hybrid DFT (HSE06) predicts that a sheet of PTeSbSe2 (remark: doubtful: the step to a band edge, which was taken from another method's bands, may not hold here) has a calculated minimum direct energy gap of 0.609 eV.

HSE06@PBE predicts that ordered MoS0.25Se1.75 in Pm, no. 6 (+0.75% biaxial strain in the (001) plane) has a calculated minimum direct energy gap of 1.565 eV.

HSEsol predicts that Pb3Zr2TiO9 in Pm, no. 6 (+2% biaxial strain in the (001) plane, other dimensions held) has a calculated minimum direct energy gap of 4.064 eV.

DFT (PBE) predicts that hexagonal La2O2S in P-3m1, no. 164 (+2.4% biaxial strain in the (10-10) plane) has a calculated minimum direct energy gap of 3.003 eV.

HSE06@PBE gives Li4SrSe2Br2 in P4/mmm (-1.5% uniaxial strain along [110]) a calculated minimum direct energy gap of 3.737 eV.

HSE06@PBE predicts that a 2D sheet of O3Br has a calculated minimum direct energy gap of 2.599 eV.

MS2 predicts that MgHgSeTe in P3m1, no. 156 has a calculated minimum direct energy gap of 0.174 eV.

HSE06@PBE predicts that bulk Janus 3R-MoSSe (-3% biaxial strain in the (0001) plane) has a calculated minimum direct energy gap of 2.450 eV.

DFT (LDA) gives Zn6Se5Te in R3, no. 146 a calculated minimum direct energy gap of 1.153 eV.

GW (G0W0 from PBE) gives rock-salt LiCl in Fm-3m, no. 225 (-1% biaxial strain in the (001) plane) a calculated minimum direct energy gap of 9.137 eV. In experiments on unstrained LiCl (NaCl structure, Fm-3m), the band gap is 9.4 eV.

LDA (VWN) gives LaH2F in P4/mmm a calculated minimum direct energy gap of 1.880 eV.

HSE06@PBE gives P2Se3 in P21/c, no. 14 a calculated minimum direct energy gap of 2.362 eV.

HSE03 predicts that zinc-blende Si0.5Ge0.5 has a calculated minimum direct energy gap of 2.394 eV.

PBE0@PBE gives chalcopyrite AgGaS2 in I-42d a calculated minimum direct energy gap of 2.656 eV. Experiment gives AgGaS2 (I-42d) a band gap of 2.64 eV (optical absorption edge).

DFT (LDA) gives ordered Sc0.5Al0.5N in R-3m, no. 166 (+2% biaxial strain in the (0001) plane, other dimensions held) a calculated minimum direct energy gap of 1.527 eV.

PBE0@PBE predicts that Zr3GeO8 in Immm, no. 71 (+2% uniaxial strain along [010], other dimensions held) has a calculated minimum direct energy gap of 4.550 eV.

DFT (PBE) predicts that Pb3SSeTe in P3m1, no. 156 has a calculated minimum direct energy gap of 0.349 eV.

r2SCAN+rVV10 predicts that LaVAs2Cl2 in Pm has a calculated minimum direct energy gap of 0.808 eV.

DFT (r2SCAN) gives GaB2N2P in P3m1, no. 156 (on the lattice of AlB2N2P) a calculated minimum direct energy gap of 1.162 eV.

HSE06@PBE predicts that ordered Mg0.25Zn0.75O in P3m1, no. 156 (-2% uniaxial strain along [0001]) has a calculated minimum direct energy gap of 2.927 eV. Experimentally, Mg0.25Zn0.75O (alloy, wurtzite, P63mc) has a band gap of 3.8 eV (film, 300 K, optical absorption).

PBEsol+D3(BJ) gives Li4SrN2 in I41/amd, no. 141 (-1.5% biaxial strain in the (001) plane, other dimensions held) a calculated minimum direct energy gap of 1.306 eV.

PBE+D3(BJ) gives SiO2 in Fd-3m, no. 227 (+2.4% uniaxial strain along [001]) a calculated minimum direct energy gap of 6.114 eV. In the lab, unstrained SiO2 (P42/mnm) shows an optical gap of 8.75 eV (single crystal, 290 K, optical absorption threshold).

RPBE predicts that La2ScAlO6 in P4/mmm, no. 123 (on the lattice of La2FeAlO6) has a calculated minimum direct energy gap of 2.896 eV.

HSE06@PBE gives colquiriite LiCaAlF6 (-1.5% biaxial strain in the (0001) plane) a calculated minimum direct energy gap of 10.29 eV. As measured, unstrained LiCaAlF6 (Li2ZrF6 type, P-31c) has a band gap of 12.65 eV.

DFT (r2SCAN) gives MgCd2S3 in P63mc (at 3 GPa) a calculated minimum direct energy gap of 2.255 eV.

PBE0 predicts that K3AgCr2O8 in P-3m1, no. 164 has a calculated minimum direct energy gap of 4.364 eV.

DFT (PBE) predicts that zinc-blende ZnO has a calculated minimum direct energy gap of 0.685 eV. In experiments on ZnO (F-43m), the band gap is 3.27 eV (zinc blende).

DFT (r2SCAN) gives Mg3Ti2O7 in Cmc21, no. 36 a calculated minimum direct energy gap of 3.366 eV.

PBEsol+D3(BJ) gives Na2Ba2H3F3 in P-4m2, no. 115 a calculated minimum direct energy gap of 3.498 eV.

HSE06@PBE predicts that BeBr2 in Ibam, no. 72 (-3.6% uniaxial strain along [001]) has a calculated minimum direct energy gap of 6.662 eV.

DFT (r2SCAN) predicts that TiO2 in P42/mnm, no. 136 (on the lattice of GeO2) has a calculated minimum direct energy gap of 2.298 eV. Measurements on unstrained TiO2 (rutile, P42/mnm) find a smallest direct gap of 3.2 eV.

DFT (PBEsol) gives Ba2ZnTeO6 in Fm-3m, no. 225 (+1% biaxial strain in the (001) plane) a calculated minimum direct energy gap of 0.624 eV.